First-principles data

At the vdW-DF2 level, α-BeH₂ (#72) shows an atomic volume of 9 Å³/atom. As measured, BeH2 (Ibam) has a volume of 8.09 Å³/atom (diffraction).

According to PBE0, Pb₂RbCl₅ (#14) (r2SCAN+rVV10 optimized structure) has a calculated minimum direct energy gap of 5.43 eV. As measured, Pb2RbCl5 (P21/c) has a band gap of 4.83 eV (monoclinic).

According to r2SCANh, rock-salt YS (Fm-3m) has an atomic volume of 21 Å³/atom. Experimentally, it has a volume of 20.65 Å³/atom (diffraction).

According to revPBE, rock-salt SrO (#225) (remark: without LO-TO splitting) has a highest optical phonon frequency at Γ of 177 cm^-1. Measurements on it find a highest zone-centre phonon of 227 cm⁻¹ (infrared dielectric response).